DFT results

Calculations on Cu2CrNiO4 (P2/c) with PBE+U yield a length of lattice vector a of 5.982 Å, a unit-cell parameter b of 6.080 Å, a c of 5.241 Å and a ∠(a, c) of the conventional cell of 107.4 °.
With GGA-PBEsol, we obtain for Ni3Sn2Sb2 (Cm) (+3% biaxial strain in the (001) plane) a length of lattice vector a of 12.48 Å, a unit-cell parameter b of 4.152 Å, a c of 5.127 Å, a ρ of 8.486 g/cc, an average nearest-neighbour interatomic distance of 2.592 Å and a distance from nickel to the closest atom in its first coordination shell of 2.552 Å.
With rigid-ion Morse (force field), we obtain for ilmenite magnesium metastannate a volume per atom of 11 Å3/atom.
Calculations on Ba4Zr3SnO12 (barium zirconium tin oxide) (P4/mmm) with rigid-ion Morse (force field) yield a volume per atom of 15 Å3/atom.
In the lab, unstrained Sb (R-3m) shows a volume of 30.20 Å³/atom (diffraction). With CHGNet 0.3.0 (machine-learned potential), we obtain for rhombohedral Sb (R-3m) (+1% biaxial strain in the (0001) plane) a volume per atom of 30 Å3/atom.
Calculations on Hf2CN (P4/mmm) with GGA-PBEsol yield a ρ of 13.52 g/cc, an average nearest-neighbour interatomic distance of 2.273 Å, a length of lattice vector a of 3.217 Å, a c of 4.546 Å and a mean distance d_avg of the 6 nearest atoms from the Hf site of 2.274 Å.
With GGA-PBE, we obtain for LaLuAl2O6 (lanthanum lutetium aluminum oxide) (P-3m1) a reciprocal of the direction-averaged inverse hole effective mass of 1.914 m₀.
Measurements on ScTlS2 (P63/mmc) find a band gap of 1.51 eV (optical). Calculations on ScTlS2 (scandium thallium sulfide) (P63/mmc) with PW91 yield a computed band-gap energy of 0.9 eV.
In experiments on AuAgCd2 (Fm-3m), the volume is 18.35 Å³/atom (diffraction). With GGA-PBE, we obtain for the Au-Ag-Cd compound AuAgCd2 (Fm-3m) a volume per atom of 19 Å3/atom.
Calculations on BaPbSr2Hf4O12 (I4/mmm) (at 10 GPa) with PBE0@PBE yield a computed band-gap energy of 5.8 eV.
With MACE-MPA-0 (machine-learned potential), we obtain for the Ti-Cu compound TiCu (P3m1) (remark: without LO-TO splitting) a top zone-centre optical mode of 225 cm-1.
Calculations on MgCdTe2 (magnesium cadmium telluride) (R3m) (-3% biaxial strain in the (0001) plane) with HSE06@PBE yield a computed lowest direct bandgap of 2.110 eV.
Calculations on Hg4SnSe4Te (R3m) with GGA-PBE (remark: doubtful) yield a density of states within about 0.2 eV of the Fermi energy of 0.306 states/eV per atom.
Calculations on GaAlN2 (gallium aluminum nitride) (P3m1) (at 20 GPa) with DFT-LDA yield a length of lattice vector a of 3.042 Å, a c of 4.920 Å, a ρ of 5.253 g/cc, an average nearest-neighbour interatomic distance of 1.845 Å and a mean distance d_avg of the 4 nearest atoms from the N site of 1.857 Å.
Calculations on SrHF (F-43m) (+1.5% biaxial strain in the (001) plane, other dimensions held) with GGA-PBEsol yield an average nearest-neighbour interatomic distance of 2.524 Å, a distance from strontium to the closest atom in its first coordination shell of 2.524 Å and a maximum first-shell Sr–neighbour separation r_max of 2.524 Å.
Calculations on Ga4P2AsSb (R3m) with GFN1-xTB (tight binding) yield an elastic stiffness c44 of 18.17 GPa, a Hill-averaged Poisson ratio of 0.406, an empirically predicted hardness HV of 1.861 GPa, a polycrystalline P-wave velocity of 4.130 km/s, a shear sound speed (polycrystalline) of 1.640 km/s and a θD from elastic constants of 190.9 K.
In the lab, YAlO3 (perovskite, Pnma) shows a formation enthalpy of -1813.4 kJ/mol, or -3.7589 eV/atom (298 K). Calculations on yttrium orthoaluminate (Cc) with MACE-MPA-0 (machine-learned potential) yield a formation energy from the elements of -3.4 eV per atom.
With PET-OMat-S (machine-learned potential), we obtain for GeSiO4 (Cmmm) (+1% uniaxial strain along [010]) an E(ε) − E(0) of 1.125 meV per atom and a uniaxial stress (tension positive) of 4.031 GPa.
Calculations on the Fe-Co-Pt compound FeCoPt (I4mm) with PET-OMat-S (machine-learned potential) yield a bulk modulus B0 of 182 GPa.
In experiments on CdS (P63mc), the volume is 25.12 Å³/atom (diffraction). Calculations on wurtzite cadmium sulfide with PBE+D3(BJ) yield a volume per atom of 25 Å3/atom.
With PBE+D3(BJ), we obtain for InNbS4 (P-6m2) (+2.4% biaxial strain in the (0001) plane, other dimensions held) an average nearest-neighbour interatomic distance of 2.564 Å, a distance from niobium to the closest atom in its first coordination shell of 2.513 Å and a maximum first-shell Nb–neighbour separation r_max of 2.513 Å.
Calculations on Sc3B5As8 (Pm) with GGA-PBE yield a formation energy from the elements of -0.1 eV per atom.
Calculations on Ti2Pt3Se10 (P-3m1) with optB88-vdW yield a computed band-gap energy of 0.0 eV.
With GGA-PBEsol, we obtain for PtAuSnGe7 (platinum gold tin germanide) (P1) (remark: doubtful) a density of states within about 0.2 eV of the Fermi energy of 0.335 states/eV per atom.